Simulation summary

Formula & Symmetry & Case & Functional & Remark & Result & experiment \\
\hline
CsK₂F₃ & P3̄m1 & - & DD-RSH-CAM & - & theoretical lowest direct band-gap energy E_dir 11.71 eV & - \\
wurtzite ZnS & P63mc & +2.25% shear strain between [0001] and [1-100] & DD-RSH-CAM & - & theoretical lowest direct band-gap energy E_dir 4.119 eV & unstrained ZnS (2H, P63mc): band gap = 3.91 eV (2 K, gap at Gamma) \\
YAgSe₂ & P2/m & fixed YAgS₂ cell & HSE06 & - & theoretical lowest direct band-gap energy E_dir 2.484 eV & - \\
hexagonal LiO & P63/mmc & - & HSE06 & - & theoretical lowest direct band-gap energy E_dir 4.266 eV & optical gap = 3.0 eV (powder, 295 K, UV/Vis diffuse reflectance) \\
CsKAg2O4 & C2 & -1% biaxial strain in the (001) plane & HSE06 & - & theoretical lowest direct band-gap energy E_dir 3.123 eV & - \\
GaAl₂PAs₂ & P3m1 & +2.4% biaxial (0001) strain at constant perpendicular cell length & HSE06 & - & theoretical lowest direct band-gap energy E_dir 1.926 eV; total energy per atom referenced to zero strain 14.93 meV atom⁻¹; mean in-plane stress (negative in compression) 4.340 GPa & - \\
lithium hydroselenide & R3m & - & mTASK & - & theoretical lowest direct band-gap energy E_dir 4.658 eV & - \\
Ga₂BP₃ & Imm2 & - & optB88-vdW & - & theoretical lowest direct band-gap energy E_dir 1.304 eV & - \\
Ge2SSe3 & Pm & - & r²SCAN+D3(BJ) & doubtful: the gap is so narrow that the bands may be crossed or inverted & theoretical lowest direct band-gap energy E_dir 0.274 eV & - \\
ordered Sc₀.₂₅Ga₀.₅Al₀.₂₅N & P4̄2m & -2.4% biaxial (100) strain at constant perpendicular cell length & HSE06 & - & theoretical lowest direct band-gap energy E_dir 4.477 eV & - \\
ordered ZnSn₀.₅Si₀.₅As₂ & I4̄2m & 1 GPa & r2SCAN & - & theoretical lowest direct band-gap energy E_dir 0.459 eV & - \\
MgHgZn3S5 & R3m & - & HSE06 & - & theoretical lowest direct band-gap energy E_dir 1.990 eV & - \\
cadmium diarsenide & I4₁22 & - & HSE06 & - & theoretical lowest direct band-gap energy E_dir 1.502 eV & - \\
RbCl₂F & P4/mmm & +1% strain along [100], no Poisson relaxation & HSE06 & - & theoretical lowest direct band-gap energy E_dir 4.216 eV; total energy per atom referenced to zero strain 0.241 meV atom⁻¹; uniaxial stress σ (positive in tension) 0.278 GPa & - \\
CsKS & P4/nmm & - & PBEsol & - & theoretical lowest direct band-gap energy E_dir 2.353 eV & - \\
tetragonal perovskite lead(II) titanate & - & +4.5% (110) biaxial strain & HSE06 & - & theoretical lowest direct band-gap energy E_dir 4.008 eV; total energy per atom referenced to zero strain 25.58 meV atom⁻¹; mean in-plane stress (negative in compression) 6.752 GPa & - \\
ordered In₀.₅Al₂.₅N₂P & R3 & - & HSE06 & - & theoretical lowest direct band-gap energy E_dir 2.808 eV; harmonic mean of the directional hole effective masses 0.726 mₑ & - \\
Ca2SeTe & P4/mmm & - & LDA & - & theoretical lowest direct band-gap energy E_dir 1.614 eV & - \\
ordered Ga₀.₅Al₀.₅P₀.₃₇₅As₀.₆₂₅ & Cm & - & r2SCAN & - & theoretical lowest direct band-gap energy E_dir 1.970 eV & - \\
Cu₂CdSnTe₄ & I4̄2m & uniaxial strain ∥ [100]: +1.5% & r2SCAN & doubtful: the gap is so narrow that the bands may be crossed or inverted & theoretical lowest direct band-gap energy E_dir 0.128 eV & - \\
kesterite Cu2ZnSnSe4 & I-4 & at 1.5 GPa & GW (G0W0@r²SCAN) & - & theoretical lowest direct band-gap energy E_dir 0.295 eV & Cu2ZnSnSe4 (kesterite, I-4) at ambient pressure: band gap = 0.96 eV (direct, at zone centre, optical absorption) \\
CsAuC₂ & P4/mmm & - & GW (G0W0@HSE06) & - & theoretical lowest direct band-gap energy E_dir 3.867 eV & - \\
InB₃As₄ & P4̄m2 & - & HSE06 & doubtful & theoretical lowest direct band-gap energy E_dir 0.651 eV & - \\
TaBiV₂O₁₀ & Amm2 & - & GW (G0W0@r²SCAN) & - & theoretical lowest direct band-gap energy E_dir 2.466 eV & - \\